## Cu<sub>5</sub>Ta(101) slab [P4/mmm], 5.2 Å film
PBEsol results
mean density of states in a window of roughly ±0.2 eV centred on E<sub>F</sub>: 0.740 states/eV per atom

## AuBa<sub>2</sub>Si(11-20) slab [R3m], 8.9 Å film
r2SCAN+SOC results
remark: doubtful: it includes the strain energy of another functional's geometry
surface energy: 0.54 J/m^2

## Zn<sub>3</sub>MgHg<sub>2</sub>Be<sub>6</sub>Te<sub>12</sub> [Cm]
HSE06 results
mean Zn–neighbor distance (4 nearest neighbors): 2.630 Å
mean Mg–neighbor distance (4 nearest neighbors): 2.718 Å

## InPd<sub>4</sub>Mn<sub>3</sub> [I4/mmm], substitutional Ga on the In site, 1 in 4
r²SCAN results
ΔE<sub>sub</sub>: -0.14 eV

## Cd3HgS3Te [Pmm2]
r²SCAN results
E<sub>f</sub>: -0.61 eV atom⁻¹

## ZrIrAs [P31m], neutral As-on-Ir antisite, 27-atom cell
r²SCAN results
mean radial shift ⟨Δr⟩ of the defect's first neighbours (negative if inward): 0.024 Å
largest displacement magnitude among host-lattice atoms: 0.384 Å

## Al<sub>2</sub>S<sub>2</sub>Te [C2/m]
r2SCAN+D3(BJ) results
mean Te–neighbor distance (4 nearest neighbors): 2.883 Å

## TlOsO<sub>3</sub> [R-3]
HSEsol results
computed largest E<sub>g</sub> near the Fermi energy: 0.289 eV

## HgK<sub>2</sub>Cl<sub>4</sub> [C2/m]
PBEsol results
remark: without LO-TO splitting
highest optical phonon frequency at Γ: 261 cm-1

## AlAgS<sub>2</sub> [P3m1], substitutional Te on the Al site, 11.1% Te
LDA results
computed largest E<sub>g</sub> near the Fermi energy: 1.391 eV
computed E<sub>gap</sub> (HOMO-LUMO): 0.000 eV
observed: AlAgS2 (I-42d): band gap = 3.19 eV (the energy of the direct band-edge exciton, at 300 K, by thermoreflectance spectroscopy, on a single crystal)

## BiLuSr<sub>2</sub>O<sub>6</sub> [C2/m]
HSE06 results
computed largest E<sub>g</sub> near the Fermi energy: 3.564 eV
computed E<sub>gap</sub> (HOMO-LUMO): 3.564 eV

## NiRhTi<sub>2</sub>Sb<sub>2</sub>(11-20) slab [R3m], 10.5 Å film
r²SCAN results
mean density of states in a window of roughly ±0.2 eV centred on E<sub>F</sub>: 0.259 states/eV per atom
spin polarization P close to the Fermi level: -28.67 %
largest local spin magnetic moment μ<sub>spin</sub>: 0.644 μB